Q: What does vdW-DF3-opt2 give for SiGe3S4 [Cm]?
A: The density of states within about 0.4 eV of the Fermi energy is 0.073 states/eV per atom and the mixing enthalpy with respect to Cmc21 SiS and Cmc21 GeS is 3.464 meV per atom.

Task: estimate the DFT (PBEsol) result for Ca2Ge2TeSe3 [Pm].
Answer: average high-frequency dielectric constant 11.55 and static refractive index n(0) averaged over directions 3.398

Q: What does HSE06 hybrid DFT give for InCrAg2O4 [C2/m] (remark: not the ground state)?
A: The calculated VBM–CBM gap is 2.18 eV.

Q: What does rVV10 give for SO2 [P212121] (at a pressure of 4 GPa)?
A: The mean atomic volume is 14.0 Å3/atom.
Experimentally, SO2 (Aea2) at ambient pressure has a volume of 18.45 Å³/atom (143 K, diffraction).

Q: What does DFT (PBEsol) give for SnSr3BaGe3 [Pmm2] (remark: without LO-TO splitting)?
A: The ω_max(Γ) is 183 cm-1.

Task: estimate the DFT (PBEsol) result for CaPdAg4 [F-43m].
Answer: formation energy from the elements -0.18 eV atom⁻¹

Task: estimate the WC result for Sn3AgAu4 [Pmm2] (remark: doubtful: it includes the strain energy of another functional's geometry).
Answer: formation energy from the elements -0.13 eV atom⁻¹

Q: What does N12 give for Al3GaP2Sb2 [R3m]?
A: The mean atomic volume is 23.9 Å3/atom.

Q: What does HSE12s give for B2 CuPd [Pm-3m]?
A: The density of states within about 0.2 eV of the Fermi energy is 0.172 states/eV per atom and the Fermi-surface average of vF is 11.69 10⁵ m/s.

Task: estimate the mBEEF result for Ca4SbTe2Cl [I4/mmm].
Answer: formation energy from the elements -1.75 eV atom⁻¹

Q: What does MACE-MPA-0+D3(BJ) (machine-learned potential) give for SnLi2K2Te4 [Fmm2] (biaxially strained by +3.6% in the (001) plane)?
A: The mean atomic volume is 32.6 Å3/atom.

Task: estimate the r2SCAN meta-GGA result for NiMo3Ta2 [R-3m].
Answer: crystallographic density Dx 12.40 g/cm³, mean nearest-neighbour distance 2.686 Å, a 5.059 Å, length of lattice vector c 12.84 Å and average of the 6 shortest interatomic distances from the Mo site 2.550 Å

Q: What does r2SCAN meta-GGA give for ScZn2LiSe4 [I-42m] (at a pressure of 0.5 GPa)?
A: The a is 5.729 Å, the length of lattice vector c is 11.74 Å, the crystallographic density Dx is 4.298 g/cm³, the mean nearest-neighbour distance is 2.483 Å, the shortest Li–neighbor distance in the first coordination shell is 2.516 Å and the largest Li–ligand distance in the first coordination shell is 2.516 Å.

Task: estimate the r2SCAN meta-GGA result for NaGe2H3O5 [P1].
Answer: mean atomic volume 13.5 Å3/atom

Q: What does PBEsol+DMFT give for TiSc2SiC [P4/mmm]?
A: The maximum dynamically screened moment of a d shell in the paramagnetic state is 0.286 Bohr magnetons, the largest instantaneous d-electron local moment is 1.614 Bohr magnetons and the quasiparticle mass renormalization is 1.177.

Task: estimate the rMGGAC result for Zn3CdMgS5 [R3m].
Answer: calculated VBM–CBM gap 2.78 eV

Task: estimate the r2SCAN meta-GGA result for Pd4GeSi [P4mm].
Answer: mean atomic volume 15.0 Å3/atom

Task: estimate the DFT (PBEsol) result for Co4Zn [I4/m] (at 8 GPa).
Answer: mean atomic volume 10.4 Å3/atom

Q: What does AM05 give for TiPtGe [P-6m2]?
A: The mean atomic volume is 15.0 Å3/atom.

Q: What does HSE06 hybrid DFT give for RuMo3CN3 [Pm]?
A: The density of states within about 0.2 eV of the Fermi energy is 0.195 states/eV per atom.

Task: estimate the r2SCAN+D3(BJ) result for BiSbTe5 [Cm].
Answer: conduction-band effective mass 0.18 m₀

Task: estimate the DFT (PBEsol) result for K2NaRhF6 [Fm-3m] (remark: without LO-TO splitting).
Answer: ω_max(Γ) 564 cm-1

Task: estimate the EAM (force field) result for Co2WTa3 [Fmm2] (biaxially strained by -1.5% in the (001) plane).
Answer: mean atomic volume 15.0 Å3/atom

Q: What does r2SCAN+SOC give for Al3Au2Y [P6/mmm]?
A: The formation energy from the elements is -0.68 eV atom⁻¹.

Q: What does DFT-LDA give for Ni4N [Pm-3m] (biaxially strained by -2.4% in the (001) plane)?
A: The magnetic moment is 0.18 Bohr magnetons per atom.

Task: estimate the PET-OMAD-S (machine-learned potential) result for PdPt3 [I4/mmm] (biaxially strained by +3% in the (001) plane).
Answer: mean atomic volume 15.0 Å3/atom

Q: What does MACE-MPA-0+D3(BJ) (machine-learned potential) give for MgAu2SiO4 [C2/m]?
A: The lowest zone-center optical phonon frequency (negative if imaginary) is 66.16 cm-1.

Task: estimate the DFT-LDA result for Al4InP4Sb [R3m] (remark: without LO-TO splitting).
Answer: ω_max(Γ) 463 cm-1

Q: What does r2SCAN meta-GGA give for Ga2ZnLa3 [P4/mmm]?
A: The formation energy from the elements is -0.53 eV atom⁻¹.

Task: estimate the HSE06 hybrid DFT result for In2SrI4 [C2/m] (at a pressure of 2 GPa).
Answer: mean atomic volume 39.0 Å3/atom

Task: estimate the r2SCAN meta-GGA result for CuBC4N4 [P-43m].
Answer: ε(0) 3.3

Task: estimate the DFT (PBEsol) result for InAgAu2 [I-4m2].
Answer: lowest zone-center optical phonon frequency (negative if imaginary) 70.41 cm-1, phonon-induced electrical resistivity parallel to the basal plane at 300 K 7.407 μΩ cm, c-axis resistivity due to electron-phonon scattering at 300 K 9.446 μΩ cm, λ 0.377 and electronic MFP λe (T = 300 K) 13.31 nm